crystal  symmetry  case  theory  remark  result  experiment
rock-salt InSb  Fm-3m  at 1 GPa  MACE-MPA-0 (machine-learned potential)  -  longitudinal speed of sound in a polycrystal 3.332 km/s; transverse speed of sound in a polycrystal 1.672 km/s; elastic Debye temperature 183.9 K  InSb (F-43m) at ambient pressure: longitudinal speed of sound = 3.59 km/s (293 K), transverse speed of sound = 1.91 km/s (293 K), Debye temperature = 202 K
InAl5As3P3  P3m1  -  MACE-MPA-0 (machine-learned potential)  -  elastic constant C44 29.29 GPa; Poisson's ratio (Hill average) 0.313; Vickers hardness (empirical estimate) 5.273 GPa; longitudinal speed of sound in a polycrystal 6.099 km/s; transverse speed of sound in a polycrystal 3.183 km/s; elastic Debye temperature 374.0 K  -
YPo  P63/mmc  -  PBEsol+SOC  doubtful: it includes the strain energy of another functional's geometry  energy of formation -0.8 eV/atom  -
Ta2Re  I4/mmm  -  HSE12  -  elastic Debye temperature 380.0 K  -
Pb3Si4C5  P3m1  -  r²SCAN  -  energy of formation 1.0 eV/atom  -
Zr4InSiC2  P-6m2  -  r2SCAN-L  -  volume 17 Å³/atom  -
Ni2Ru7  Immm  -  PET-OMat-S (machine-learned potential)  -  volume 13 Å³/atom  -
Ba2GaNbO6  P4/mmm  under uniaxial strain of -2.4% in the [100] direction, other dimensions fixed  r²SCAN  -  calculated band gap 1.0 eV  -
Nb5Se4  I4/m  +0.75% shear, axes [001] and [100]  PBEsol  -  density of states within about 0.2 eV of the Fermi level 0.543 states/eV per atom; energy relative to the unstrained cell 0.254 meV/atom; shear stress 0.586 GPa  -
PbGeSi3  Imm2  -  vdW-DF2  doubtful: it includes the strain energy of another functional's geometry  energy of formation 0.3 eV/atom  -
Si2Ge3  R3m  at 6 GPa  Tersoff (force field)  -  volume 20 Å³/atom  -
1T-HfSe2  P-3m1  +3% [1-100] uniaxial strain  HSE06+D3  -  calculated smallest direct gap 2.019 eV; hole mass (harmonic mean over directions) 0.266 m_e; energy relative to the unstrained cell 7.325 meV/atom; uniaxial stress, positive in tension 3.268 GPa  unstrained HfSe2 (1T, P-3m1): smallest direct gap = 2.02 eV (reflectivity)
AlGaO3  C2/c  -  PBEsol  -  volume 10 Å³/atom  -
NbIr  P4/mmm  (100) plane strained biaxially by -0.8%  PBEsol  -  density of states within about 0.2 eV of the Fermi level 0.786 states/eV per atom; mean Fermi velocity 6.349 10⁵ m/s; energy relative to the unstrained cell 3.628 meV/atom; mean in-plane stress, positive in tension -4.497 GPa  -
BaCaSr2Zn2Bi4  Cm  (001) plane strained biaxially by +3%  PBEsol  -  volume 33 Å³/atom  -
hexagonal Na2CO3  -  (0001) plane strained biaxially by -1%  r²SCAN  -  volume 12 Å³/atom  unstrained Na2CO3 (C2/m): volume = 11.39 Å³/atom (110 K, diffraction)
ordered Ti0.75Zr0.25S2  R-3m  -  r2SCAN+D3(BJ)  -  mean electron mass 0.53 m_e  -
Sc3Al2Ga2N7  R3m  -  HSE06  -  volume 10 Å³/atom  -
In5AlP6  Pm  (010) plane strained biaxially by +0.75%  r²SCAN  -  hole mass (harmonic mean over directions) 0.212 m_e; energy relative to the unstrained cell 1.218 meV/atom; mean in-plane stress, positive in tension 1.060 GPa  -
VSi4  Im-3m  -  PBEsol  -  energy of formation 0.0 eV/atom  -
HfSnO4  I-4m2  -  PBEsol+SOC  -  calculated band gap 3.2 eV  -
BaPt2BiSb  P21/m  -  r²SCAN  -  energy of formation -0.8 eV/atom  -
CdZn2Te3  P3m1  -  PBEsol  -  density 5.773 g/cm³; mean distance to the nearest neighbour 2.657 Å; lattice constant a 4.386 Å; lattice constant c 10.81 Å; mean distance from the Te site to its 4 nearest neighbours 2.693 Å  -
Ba2HfFeO6  Fm-3m  -  LDA  doubtful: it includes the strain energy of another functional's geometry  energy of formation -3.1 eV/atom  -